r2SCAN gives orthorhombic Mo2YN5 (space group Pnc2, no. 30) a volume per atom of 16.1 A^3/atom.

r²SCAN+rVV10 predicts that PtWSe4 (space group P42/mcm) has a volume per atom of 29.1 A^3/atom.

r²SCAN+rVV10 predicts that monoclinic CoBSe3 (space group C2/m, no. 12) has a volume per atom of 16.4 A^3/atom.

r²SCAN+rVV10 predicts that tetragonal Co4Mo3MgGe4 (space group I-42m, no. 121) has a shear modulus μ of 100 GPa and a tensile modulus of 256 GPa.

Experimentally, MnGe (B20 cubic, P213) has an ordered moment of 1.83 μB (for Mn, 10 K, neutron powder diffraction). Experimentally, MnGe (cubic B20 (FeSi type), P213) has a saturation moment per atom of 1 μB (ceramic, high-field magnetisation). r2SCAN gives tetragonal MnGe (space group P4/mmm, no. 123) a maximum atomic magnetic moment μ_max of 3.81 μ_B, a magnetization of 0.00 T, a magnitude of the spin polarisation of the Fermi-level density of states of 0.00 % and an energy of the lowest non-ferromagnetic order relative to the ferromagnetic state of -148 meV per magnetic atom.

r2SCAN predicts that cubic ordered Cs0.5Li0.5Ge (space group Fd-3m, no. 227) has a net magnetization of 0.00 μB per atom.

r2SCAN predicts that Re3Fe2B (space group P63/mmc) has an E_f of 0.11 eV/atom.

r2SCAN predicts that Ni2Pd4Ag (space group I4/mmm) has a theoretical density of 10.94 g cm⁻³, an energy relative to competing phases of 21 meV/atom, a cohesive energy of 4.10 eV/atom and a DOS at the Fermi level of 0.88 per eV per atom.

rev-vdW-DF2 gives orthorhombic RbCs2I2 (space group Cmcm, no. 63) a net magnetization of 0.00 μB per atom.

r2SCAN gives SrCuC (space group P21/c) a volume per atom of 20.0 A^3/atom.

PBEsol gives orthorhombic PtLuRbTeO7 (space group Ima2, no. 46) a net magnetization of 0.00 μB per atom.

r2SCAN gives monoclinic MoInO3 (space group C2/m, no. 12) a net magnetization of 0.00 μB per atom.